First-principles data

According to EAM (force field), MoTa [Fd-3m] has a volume of 16.6 A^3/atom.

At the r²SCAN+D3(BJ) level, cinnabar (HgS) (+3% shear, axes [1-100] and [11-20]) shows a computed band gap of 1.66 eV. In experiments on unstrained HgS (P3221), the band gap is 2.0 eV.

According to HSE06+D3(BJ), C24H18N6 [P-1] (at 1.5 GPa) has a computed band gap of 0.49 eV.

At the HSE06 level, AgCoSb6 [R-3] shows a density of states within about 0.2 eV of the Fermi energy of 0.431 states/eV per atom.